Calculated properties

Task: estimate the r2SCAN+D4 result for YB6 (Pm-3m).
Answer: C33 490 GPa, C44 39.5 GPa and C66 39.5 GPa

Task: estimate the LC-ωPBE result for K3Cu3Th2S7 (No. 63) (at the r2SCAN geometry).
Answer: calculated lowest direct bandgap 7.03 eV
Measurements on it find an optical gap of 2.49 eV (at an unstated temperature, by optical spectroscopy).

Task: estimate the r2SCAN+D3 result for hexagonal lanthanum bromide.
Answer: formation energy from the elements -2.3 eV/atom
As measured, LaBr3 (P63/m) has a formation enthalpy of -907.3 kJ/mol (powder, 298.15 K, solution calorimetry in HCl).

Task: estimate the revPBE result for cubic trivanadium silicide.
Answer: polycrystalline shear modulus G 51.0 GPa, isotropic modulus of elasticity E 140 GPa, isotropic Poisson ratio ν 0.376, C11 236 GPa, C12 165 GPa and C13 165 GPa
Measurements on it find a Young's modulus of 213 GPa (ultrasonic), a Poisson's ratio of 0.298, a C11 of 287.3 GPa (A15, single crystal, 298 K) and a C12 of 151 GPa (single crystal, 77 K, ultrasonic).